With r²SCAN, we obtain for LiAsTeO$_{6}$ (space group R3) a shear modulus of 25 GPa and a Young's modulus of 68 GPa. Calculations on orthorhombic tantalum(V) nitride with PBEsol yield a shear modulus of 102 GPa and a Young's modulus of 270 GPa. Calculations on HfSc$_{2}$ZnSr$_{2}$Ba$_{2}$O$_{8}$Te$_{2}$ (space group I-4m2) with r²SCAN yield a shear modulus of 58 GPa and a Young's modulus of 144 GPa. With r2SCAN+rVV10, we obtain for WSnCu$_{6}$Se$_{8}$ (space group F-43m) a shear modulus of 22 GPa and a Young's modulus of 58 GPa. With r²SCAN, we obtain for PtW$_{2}$Ti$_{3}$B$_{8}$ (space group Pmmm) a shear modulus of 173 GPa and a Young's modulus of 433 GPa. Calculations on BaHgTe2 (space group I4/mcm) with r2SCAN+rVV10 yield a shear modulus of 23 GPa and a Young's modulus of 57 GPa. With r²SCAN, we obtain for WTiB$_{2}$ (space group Amm2) a shear modulus of 240 GPa and a Young's modulus of 565 GPa. Calculations on NiCuBe2 (space group Fm-3m) with r²SCAN yield a shear modulus of 84 GPa and a Young's modulus of 217 GPa. Measurements on AlO(OH) (Pmn21) find a shear modulus of 145.2 GPa (single crystal, Brillouin scattering). Calculations on AlO(OH) (space group I4/m) with r²SCAN yield a shear modulus of 55 GPa and a Young's modulus of 143 GPa. With r2SCAN+rVV10, we obtain for BaIr2GaAl (space group P4/nmm) a shear modulus of 23 GPa and a Young's modulus of 53 GPa. With r²SCAN, we obtain for Nb$_{6}$Li$_{3}$O$_{11}$ (space group P-3m1) a shear modulus of 66 GPa and a Young's modulus of 168 GPa. Calculations on MgAg$_{2}$O$_{4}$ (space group I4$_{1}$/amd) with r²SCAN yield a shear modulus of 28 GPa and a Young's modulus of 75 GPa. With r2SCAN+rVV10, we obtain for NiAs-type TiAs (space group P63/mmc) a shear modulus of 74 GPa and a Young's modulus of 187 GPa. Calculations on CoFe$_{4}$Sb$_{2}$Te$_{2}$ (space group Cm) with r²SCAN yield a shear modulus of 15 GPa and a Young's modulus of 42 GPa. Calculations on GaCoPt$_{2}$ (space group I4/mmm) with r²SCAN yield a shear modulus of 81 GPa and a Young's modulus of 216 GPa. With r²SCAN, we obtain for RhPdAl2 (space group Pmma) a shear modulus of 42 GPa and a Young's modulus of 117 GPa. Calculations on Ga$_{4}$ZnPbLi$_{6}$F$_{24}$ (space group P312) with r2SCAN+rVV10 yield a shear modulus of 48 GPa and a Young's modulus of 122 GPa. With r2SCAN+rVV10, we obtain for Ba$_{6}$Hf$_{3}$O$_{14}$ (space group C2/c) a shear modulus of 70 GPa and a Young's modulus of 177 GPa. Calculations on Hf$_{2}$Sc$_{2}$Li$_{2}$N$_{5}$ (space group P-3m1) with r²SCAN yield a shear modulus of 45 GPa and a Young's modulus of 114 GPa. Calculations on Zr$_{9}$C$_{8}$ (space group P-31m) with r²SCAN yield a shear modulus of 159 GPa and a Young's modulus of 379 GPa. Calculations on half-Heusler SnIrTa with r²SCAN yield a shear modulus of 84 GPa and a Young's modulus of 220 GPa. With r2SCAN+rVV10, we obtain for Ga$_{2}$W$_{3}$Si$_{4}$ (space group I4/mmm) a shear modulus of 126 GPa and a Young's modulus of 315 GPa. Calculations on ZnCaLiSiC$_{6}$ (space group P-3m1) with r²SCAN yield a shear modulus of 83 GPa and a Young's modulus of 201 GPa. With r²SCAN, we obtain for Zr$_{2}$CeC$_{2}$N (space group P4/nmm) a shear modulus of 121 GPa and a Young's modulus of 298 GPa.